Calculated properties

| Formula | Space group | Case | Method | Volume [Å³ per atom] | experiment |
|---|---|---|---|---|---|
| Sc3MnSi3 | C2/m | - | DFT-PBE | 17 | - |
| Mn3Os | P1 | - | DFT (r2SCAN) | 14 | - |
| TaVN2 | P-6m2 | - | DFT (r2SCAN) | 10 | - |
| NiTi2S4 | C2/m | - | DFT (r2SCAN) | 16 | - |
| Li2Al2SeSCl4 | P2 | - | r²SCAN+rVV10 | 24 | - |
| K2RuSbO6 | R-3 | - | DFT (r2SCAN) | 15 | - |
| TeSe2 | P-3m1 | - | rev-vdW-DF2 | 27 | - |
| Y2Co3Zn14 | R-3m | - | DFT-PBE | 15 | - |
| WTe2I | Pmmn | - | r²SCAN+rVV10 | 30 | - |
| Sr2La2Ni2O7 | C2/m | - | r²SCAN+U | 14 | - |
| SrN2 | I4/mmm | - | DFT-PBE | 16 | - |
| CsNF6 | R-3m | - | DFT (r2SCAN) | 16 | - |
| YSb3Se6 | R3m | - | r²SCAN+D4 | 28 | - |
| Be4SiN4 | P-4m2 | - | DFT (r2SCAN) | 7 | - |
| Ho4MgS7 | Cm | - | hybrid DFT (HSE06) | 22 | - |
| NbTeIBr2 | P2/c | - | r²SCAN+rVV10 | 32 | - |
| TiNbVSn | Pmmm | - | DFT-PBE | 17 | - |
| CeMg2Ni8B | R-3m | - | DFT (r2SCAN) | 12 | - |
| Na5VO4(SO4) | P-42m | - | DFT (r2SCAN) | 15 | - |
| Sc2Ni3Si4 | Cmce | - | DFT-PBE | 14 | - |
| LaBiF8 | Cccm | - | DFT (r2SCAN) | 18 | - |
| BaYb2Au2Sb2 | Immm | no spin | DFT-PBE | 29 | - |
| ScTiCu2 | P4/mmm | - | DFT-PBE | 16 | - |
| Na2MoO4 | Cmcm | - | DFT (r2SCAN) | 15 | Na2MoO4 (Fd-3m): volume = 13.50 Å³/atom (298 K, diffraction) |
| CaCu2Sn | Fm-3m | - | DFT (r2SCAN) | 18 | - |
| delafossite AgCoO2 | R-3m | - | DFT-PBE | 11 | - |
| TlNbF6 | R-3 | - | r²SCAN+rVV10 | 15 | - |
| Cu2Zn2Al4Te9 | C2 | - | r²SCAN+rVV10 | 29 | - |
| CsK2RhF6 | F-43m | - | DFT (r2SCAN) | 18 | - |
| Na5In2Te6 | Cmc21 | - | r²SCAN+rVV10 | 31 | volume = 31.40 Å³/atom (diffraction) |
| Rb2TaF7 | P-4m2 | - | DFT-PBE | 20 | - |
| Ti2V3C3N2 | I4/mmm | - | DFT (r2SCAN) | 9 | - |